DFT results

orthorhombic KNOF2 [Pnma] by DD-r2SCANH → calculated bandgap energy 8.23 eV
orthorhombic SrThB2O6 [Pmn21] by DFT-HSE06 → calculated bandgap energy 6.60 eV
rhombohedral uranium(III) nitride [R-3m] by DFT-r2SCAN → calculated bandgap energy 0.00 eV; vs observed: UN (Fm-3m): band gap 0 eV (a metal, no gap)
K2Pd3HfSe6 [R-3m] by DFT-HSE06 → calculated bandgap energy 1.16 eV
monoclinic Al6MgO10 [Cm] by DFT-HSE06 → calculated bandgap energy 5.53 eV
orthorhombic CrPdO4 [Cmmm] by DFT-HSE06 → calculated bandgap energy 1.47 eV
triclinic Al4Tb3PrCa4Te16 [P1] by DFT-HSE06 (remark: 4f levels left out) → calculated bandgap energy 1.87 eV
Mg2GeSe4 [I-4] by r2SCAN+rVV10 → calculated bandgap energy 2.10 eV; vs observed: Mg2GeSe4 (orthorhombic, Pnma): band gap 2.02 eV (single crystal)